crystal, symmetry, case, functional, remark, result, measured
Na2Pb2S3, C2/m, "ε = +1.5% along [001], all other strain components zero", PBEsol, without LO-TO splitting, top zone-centre optical mode 246 cm^-1, -
Cd4MgS4Te, I-4m2, -, HSE06, -, calculated Eg (direct) 1.620 eV, -
Co2NiCu3Sn6, R-3, -, N12, -, calculated energy gap 0.00 eV, -
Cu2HgSnSe2Te2, Fmm2, -, PBEsol, -, θD^el 191.9 K, -
Nb3B4, Immm, +3% [010]/[001] shear strain, PET-OMat-S (machine-learned potential), -, lowest zone-centre optic mode frequency (negative when imaginary) 188.5 cm^-1, -
Ag2ZnSn, I-4m2, -, SOGGA11, -, calculated energy gap 0.00 eV, -
Sc3Rh3FeCo2Cd3, Imm2, -, r2SCAN, doubtful: it relaxed to a cell whose proportions differ from the given one's by over 8%, density of states within about 0.4 eV of the Fermi energy 0.572 states/eV per atom; spin polarisation near the Fermi level -29.13 %; max. atomic spin moment ms 3.150 Bohr magnetons; alloy formation enthalpy from the F-43m parent compounds ScRhFeCd and ScRhCoCd -8.940 meV/atom, -
PbSn3Se4, Cmmm, -, r2SCAN, -, E_form -0.47 eV atom⁻¹, -
Mg2AuAl3, R-3m, -, PBEsol, -, mean atomic volume 17.9 Å³/atom, -
delta-WC, -, "+3% biaxial strain parallel to (11-20), zero out-of-plane strain", LDA (VWN), -, density of states within about 0.2 eV of the Fermi energy 0.149 states/eV per atom, -
CS2, R-3c, at 8 GPa, r2SCAN+D3(BJ), -, lattice parameter a 10.60 Å; cell parameter along the c axis 13.22 Å; density ρ 2.357 g/cm³; nearest-neighbor distance averaged over all atoms 1.543 Å; minimum first-shell distance around S 1.540 Å; largest S–ligand distance in the first coordination shell 1.544 Å, CS2 (phase not stated) at ambient pressure: density 1.5539 g/cm³ (157.5 K)
Na3H2At, I4/mmm, "+2% biaxial strain parallel to (001), zero out-of-plane strain", r2SCAN, -, calculated energy gap 3.76 eV, -
KNaCdSe2, I-4m2, -, SCAN+rVV10, -, mean atomic volume 27.4 Å³/atom, -
GaAl2N2As, I-4m2, -, PBEsol, -, lowest zone-centre optic mode frequency (negative when imaginary) 116.9 cm^-1; phonon-limited in-plane resistivity ρab at room temperature 37.75 μΩ·cm; 300 K lattice-scattering resistivity along c 494.2 μΩ·cm; e-ph coupling constant 0.319; electron mean free path at room temperature 8.210 nm, -
As3AlN3P, P3m1, -, PBEsol, -, density of states within about 0.2 eV of the Fermi energy 0.257 states/eV per atom, -
Zr3CuPd2Al3, P-62m, -, SevenNet-0 (machine-learned potential), doubtful: it relaxed to a cell whose proportions differ from the given one's by over 8%, bulk modulus K 128 GPa, -
Ba2CrSbO6, Fm-3m, -, r2SCAN, -, isotropic shear modulus μ (Hill approximation) 110.8 GPa; polycrystalline Young's modulus (Hill) 270.8 GPa; max. atomic spin moment ms 2.579 Bohr magnetons; polycrystalline Poisson's ratio ν (Hill average) 0.222; polycrystalline longitudinal sound velocity 6.702 km s⁻¹; transverse elastic wave velocity in the polycrystal 4.008 km s⁻¹, -
In2BiSbO8, Immm, -, TASK, -, direction-averaged hole mass mh (harmonic mean) 1.586 m_e, -
ScIn2AuO6, P-1, -, r2SCAN, -, ε(0) 18.6, -
MgCdZn2S4, P3m1, -, r2SCAN, -, "lowest zone-centre optic mode frequency (negative when imaginary) 42.35 cm^-1; direction-averaged lattice contribution to the thermal conductivity at room temperature 9.583 W/m-K; lattice contribution to the thermal conductivity normal to the c axis at room temperature 11.06 W/m-K; c-axis lattice thermal conductivity at room temperature 6.635 W/m-K; isotopically pure lattice thermal conductivity κ_pure at room temperature, averaged over x, y and z 9.950 W/m-K", -
Ag4Ge2S4TeSe, Cm, -, PBEsol, -, isotropic shear modulus μ (Hill approximation) 15.84 GPa; polycrystalline Young's modulus (Hill) 43.60 GPa; Γ-point frequency of the computational cell's topmost phonon branch 393.5 cm^-1; alloy formation enthalpy from the Cmc21 parent compounds Ag2GeS2Se and Ag2GeS2Te 3.142 meV/atom; polycrystalline Poisson's ratio ν (Hill average) 0.376; polycrystalline longitudinal sound velocity 3.857 km s⁻¹, -
wurtzite CdS, -, "ε = +1.5% along [1-100], all other strain components zero", PBEsol, -, E_strain 1.433 meV/atom; uniaxial normal stress (compression negative) 1.266 GPa, -
ScInS2, R3m, -, r2SCAN, -, calculated energy gap 0.53 eV, -
Hf2ZnN, Cmcm, -, PBEsol, -, E_form -1.09 eV atom⁻¹, -
wolframite InTaO4, P2/c, "(001) biaxial strain, ε = +1%", PET-OMat-S (machine-learned potential), -, lowest zone-centre optic mode frequency (negative when imaginary) 101.9 cm^-1, -
delafossite LaCuO2, R-3m, "(0001) biaxial strain, ε = +1.2%", rev-vdW-DF2, -, E_strain 2.673 meV/atom; average in-plane stress (tensile positive) 1.903 GPa, -
FeCu4S4, I-42m, uniaxial strain ε = +2% along [001], LDA, -, density of states within about 0.2 eV of the Fermi energy 0.398 states/eV per atom; spin polarisation near the Fermi level 71.39 %; max. atomic spin moment ms 2.872 Bohr magnetons, -
Ca2ThTeS3, Amm2, -, PBEsol, -, effective mass of electrons 0.48 m_e, -
KNaNb2O6, Pm, -, TPSSh, -, calculated Eg (direct) 3.285 eV, -
Na2AgCl3, Immm, "+2% biaxial strain parallel to (001), zero out-of-plane strain", PET-OMat-S+D3(BJ) (machine-learned potential), -, E_strain 3.820 meV/atom; average in-plane stress (tensile positive) 1.364 GPa, -
CoNi2, I4/mmm, "+1% biaxial strain in the (001) plane, other dimensions held", PBEsol, without LO-TO splitting, top zone-centre optical mode 280 cm^-1, -
Pd, -, -, AM05, -, mean atomic volume 14.4 Å³/atom, volume 14.71 Å³/atom (diffraction)